Calculated properties

As measured, AuAgTe4 (P2/c) has a volume of 27.81 Å³/atom (diffraction). With PBEsol, we obtain for AuAgTe4 (P2/c) a volume per atom of 26.9 Å³/atom.

In experiments on MoSSe (P3m1), the optical gap is 1.78 eV (film, 1 layer, 0 K, photoluminescence of the neutral exciton). With PBE+D3(BJ), we obtain for bulk Janus 3R-MoSSe a computed VBM–CBM gap of 0.69 eV.

Experimentally, GaSe (R3m) has a band gap of 2.1 eV (Photoluminescence). Calculations on γ-gallium monoselenide with LDA yield a computed VBM–CBM gap of 0.56 eV.

In experiments on La2O3 (P-3m1), the Debye temperature is 433 K. With PBEsol, we obtain for hexagonal La2O3 (P-3m1) an elastic tensor component C33 of 133.9 GPa, an elastic tensor component C44 of 64.78 GPa, a ν_VRH of 0.341, a longitudinal sound speed in the polycrystalline material of 5.190 km/s, an isotropic aggregate VS of 2.549 km/s and an elastic Debye temperature θD of 338.6 K.

As measured, unstrained FePt (P4/mmm) has a net moment of 1.7 μB/atom. With PBEsol, we obtain for FePt (Pm-3m, #221) (on the lattice of CoFe) a total magnetic moment per atom of 1.19 Bohr magnetons per atom.

Calculations on Cd4TeSe2S (P-42m) with PET-OMat-S+D3(BJ) (machine-learned potential) yield a compression modulus of 48 GPa.

Experimentally, unstrained GaN (P63mc) has a volume of 11.52 Å³/atom (diffraction). With Stillinger-Weber (force field), we obtain for wurtzite GaN (P63mc) (+0.5% biaxial strain in the (0001) plane) a volume per atom of 11.6 Å³/atom.

Calculations on NaKO (F-43m, #216) with MACE-MPA-0 (machine-learned potential) (remark: without LO-TO splitting) yield a top zone-centre optical mode of 229 1/cm.

With vdW-DF2, we obtain for OsTiP (P-62m, #189) (-3% biaxial strain in the (10-10) plane) a volume per atom of 14.5 Å³/atom.

With r2SCAN+D3(BJ), we obtain for Ga5Al3Se8 (P3m1) (-2% biaxial strain in the (0001) plane) a unit-cell edge length a of 3.675 Å, a lattice parameter c of 32.72 Å, a crystal density of 4.606 g cm⁻³, a mean nearest-neighbour (NN) spacing of 2.429 Å, a shortest Al–neighbor distance in the first coordination shell of 2.418 Å and a longest Al–neighbour distance in the first coordination sphere of 2.483 Å.

With EAM (force field), we obtain for TiTaW2Co12 (Amm2) (remark: without LO-TO splitting) a top zone-centre optical mode of 327 1/cm.

Calculations on SnSSe (P3m1, #156) (P3m1 order with 20% unlike pairs) with PET-OMat-S+D3(BJ) (machine-learned potential) yield a volume per atom of 24.1 Å³/atom.

Calculations on Zr2LuKO6 (Pmm2, #25) with SCAN yield a me* of 0.50 m_0.

With MACE-MPA-0 (machine-learned potential), we obtain for CsCl-type LaMg a compression modulus of 38 GPa.

As measured, ReSSe (alloy, P-1) has an optical gap of 1.39 eV (exciton peak in optical absorption). Calculations on ReSSe (P63mc, #186) with revTPSS yield a computed VBM–CBM gap of 0.00 eV.

With optB88-vdW, we obtain for HgMg2Se2S (Cmc21, #36) (remark: doubtful: it includes the strain energy of another functional's geometry) a formation energy per atom of -1.00 eV per atom.

Calculations on W3TaSi8 (Immm, #71) with BLYP (remark: doubtful: the average over energy may be far from the value at the Fermi level itself, and can even change the other way) yield an electronic density of states near the Fermi level (within about 0.4 eV) of 0.235 states/eV per atom.

With PBEsol+D3(BJ), we obtain for Hg2SeTe (P-4m2, #115) (remark: doubtful: it includes the strain energy of another functional's geometry) a formation energy per atom of -0.07 eV per atom.

Calculations on SiGe (P-3m1, #164) with revPBE yield a volume per atom of 22.4 Å³/atom.

With PBEsol, we obtain for Ag2PdH4 (I4/mmm) (remark: doubtful: the cell is unstable against strain in DFT) an elastic tensor component C11 of 143.0 GPa, an elastic tensor component C12 of 30.46 GPa, an elastic tensor component C13 of 53.79 GPa, an elastic tensor component C33 of 153.4 GPa and an elastic tensor component C44 of -30.98 GPa.

With PBEsol, we obtain for Al4CuPt (P4/mmm, #123) (at 2.5 GPa) a unit-cell edge length a of 4.156 Å, a lattice parameter c of 5.694 Å, a crystal density of 6.190 g cm⁻³, a mean nearest-neighbour (NN) spacing of 2.506 Å and an average of the 10 shortest interatomic distances from the Pt site of 2.600 Å.

With PBE, we obtain for HfS (Fm-3m) a volume per atom of 17.2 Å³/atom.

With PBE, we obtain for W2Cr (P-3m1) (remark: doubtful) an avg. Fermi velocity vF of 4.646 10⁵ m/s.

Calculations on Ge3N4 (I-43d) with MACE-MPA-0 (machine-learned potential) yield a ΔE (vs. P63/m phase) of 81.16 meV atom⁻¹.